Computed values

Crystal & Symmetry & System & Theory & Remark & Theoretical E$_{g}$ [eV] & observed \\
\hline
ordered Al$_{0.25}$In$_{0.75}$S & Pm$\bar{3}$m, #221 & - & HSE06 & - & 0.00 & - \\
Ge2P2Te5 & P-3m1 & - & optB88-vdW & - & 0.26 & - \\
CaGe4O9 & C2 & - & LDA & - & 3.20 & - \\
V5Pt & Cmmm & - & rev-vdW-DF2 & - & 0.00 & - \\
BaZnOTe & P6$_{3}$mc, #186 & - & evGW0@r²SCAN & - & 3.49 & - \\
Sn$_{3}$Se$_{4}$ & Pbam, #55 & - & HSE06 & - & 0.00 & - \\
CsInO2 & R-3m & - & HSEsol & - & 3.51 & - \\
rock-salt LiF & - & +0.8% biaxial strain parallel to (110) & LDA & - & 9.14 & unstrained LiF (Fm-3m): optical gap = 12.61 eV (at an unstated temperature) \\
V$_{2}$CAs$_{2}$ & C2/m, #12 & - & HSE06+D3(BJ) & - & 0.00 & - \\
SnNBr & P4/nmm, #129 & - & HSE06 & - & 0.00 & - \\
In$_{3}$GaSe$_{2}$S$_{2}$ & R3m, #160 & -1.5% [11$\bar{2}$0] uniaxial strain & DD-RSH-CAM+SOC & - & 1.87 & - \\
SrZnS$_{2}$O$_{8}$ & P$\bar{3}$m1, #164 & - & RS-DDH & - & 9.05 & - \\
In$_{2}$Al$_{2}$As$_{3}$P & Amm2, #38 & - & LDA & - & 0.86 & - \\
Ti$_{4}$Pt$_{4}$Pb$_{3}$Si & Pmm2, #25 & - & HSE06 & - & 1.09 & - \\
Pb$_{2}$TiSe$_{2}$S$_{2}$ & Fmm2, #42 & - & HISS & - & 2.28 & - \\
Mo$_{3}$S$_{3}$Se$_{2}$Te & P3m1, #156 & - & HSE06 & - & 0.00 & - \\
GaAlWO6 & P-31c & lattice parameters set to InAlWO6 values & HISS & - & 4.25 & - \\
Ag2ZnGeTe4 & I-42m & - & r²SCAN+SOC & - & 0.00 & - \\
K2FeGeTe4 & I-42m & - & WC & doubtful: the gap is so narrow that the bands may be crossed or inverted & 0.11 & - \\
Nb$_{2}$RuNiSn$_{2}$ & I$\bar{4}$2d, #122 & - & HSE06 & - & 0.58 & - \\
Ta$_{3}$Ru$_{4}$Cu & Pmmm, #47 & +4.5% [001] uniaxial strain & r2SCAN & - & 0.00 & - \\
SnGe$_{4}$C & I$\bar{4}$m2, #119 & +0.75% biaxial strain parallel to (001) & PBEsol & - & 0.00 & - \\
Na2TaBiO6 & R3 & - & HSE06 & - & 2.75 & - \\
GeZr$_{3}$O$_{8}$ & I$\bar{4}$2m, #121 & - & LDA & - & 3.99 & - \\